Simulation summary

DFT-LDA run on ordered Sc0.8In0.2N in I4/m, (001) slab, 6.8 Å thick film finished: calculated electronic band gap = 1.11 eV
MACE-MPA-0 (machine-learned potential) run on Cs2TeI6 in Fm-3m, (111) slab, 13.4 Å thick film finished: surface formation energy = 0.04 J m⁻²
WC run on ordered GaTe0.125Se0.375S0.5, isolated sheet finished: alloy formation energy referenced to the corresponding Ga2SeS and Ga2TeS sheets = 3.083 meV atom⁻¹
WC run on Li3Ga2AlS6 in C2/m finished: atomic volume = 16.3 A^3/atom
DFT-LDA run on Ga2AlAs3 in Imm2, (010) slab, 12.1 Å thick film finished: electron affinity (EA) = 4.31 eV
r²SCAN+D3(BJ) run on Cu2WP2Cl2 in Fmm2, isolated sheet, 2-layer slab finished: ⟨dNN⟩ = 2.265 Å, vertical distance between the top and bottom atoms = 8.003 Å, avg. interlayer spacing = 5.243 Å
DFT (PBE) run on ordered Ba0.5Sr0.5F2 in R-3m, (11-20) slab, 8.6 Å thick film finished: valence band maximum below the vacuum level = 6.42 eV
DFT (PBEsol) run on ordered Al1.5In0.5CO in P3m1 finished: atomic volume = 12.4 A^3/atom
DFT (PBE) run on Sb2SeTe2 in Cm, (010) slab, 4.2 Å thick film finished: ⟨dNN⟩ = 2.705 Å, slab thickness d between the centres of the outermost atoms = 4.709 Å, shortest interatomic distance d_min = 2.579 Å
DFT (PBE) run on zabuyelite (Li2CO3), (001) slab, 8.4 Å thick film finished: calculated electronic band gap = 5.06 eV; vs experiment: bulk Li2CO3 (C2/c): optical gap 7.5 eV (roughly, between 7.1 and 7.6 eV by the onset's assumed shape, at 295 K, by reflection electron energy loss spectroscopy)
DFT-LDA run on SnGeH, sheet, with F for the outermost H finished: electron affinity (EA) = 7.10 eV
rVV10 run on AgNO2 in Imm2, isolated sheet, 3-layer slab finished: electron affinity (EA) = 5.77 eV
PBE+D3(BJ) run on TaNbWSe2S4 in Cm finished: heat of formation = -0.99 eV atom⁻¹
MACE-MPA-0+D3(BJ) (machine-learned potential) run on ordered In0.5Al0.25Ga0.25P0.75As0.25 in Pm finished: formation energy referenced to the R3m phases of In2Ga2P3As and In2Al2P3As = 0.756 meV atom⁻¹
DFT (PBEsol) run on ScAl3O6 in R3, neutral Sc vacancy, supercell size: 40 atoms finished: net spin magnetization integrated over the cell = 3 μ_B, maximum spin magnetic moment on a single atom = 0.284 μ_B
WC run on AuCuAl4 in Cccm, neutral Al-on-Cu antisite, 36-atom cell, from the pure elements (remark: doubtful: it includes the strain energy of another functional's geometry) finished: defect formation enthalpy ΔHf = 0.58 eV
DFT-LDA run on C54 TiGe2 in Fddd (remark: doubtful: it includes the strain energy of another functional's geometry) finished: heat of formation = -0.53 eV atom⁻¹
HSE06 hybrid DFT run on Ga2AlP3 in Imm2 finished: calculated electronic band gap = 2.36 eV
HSE06@PBE run on ordered Ag2Se0.5Te0.5 in Pc finished: calculated energy gap between occupied and unoccupied states = 0.191 eV
vdW-DF-cx run on Co in Fm-3m, (001) surface, 3.5 Å film finished: DOS within ~0.2 eV of EF = 1.312 states/eV per atom, spin polarization ratio near the Fermi energy = -73.04 %, maximum spin magnetic moment on a single atom = 1.770 μ_B
PBE+D3(BJ) run on MoSeTe in Pmma finished: atomic volume = 22.0 A^3/atom
HSE06 hybrid DFT run on TiO2-B, (100) slab, 11.8 Å thick film finished: electron affinity (EA) = 4.18 eV; vs experiment: TiO2 (rutile, P42/mnm): electron affinity 4 eV
DFT (PBE) run on LaYScAlO6 in R3 finished: ε(0) = 26.7
DFT (PBEsol) run on Ru2B3 in P63/mmc, (10-10) surface, 10.0 Å film finished: ⟨dNN⟩ = 2.004 Å, slab thickness d between the centres of the outermost atoms = 8.165 Å, shortest interatomic distance d_min = 1.751 Å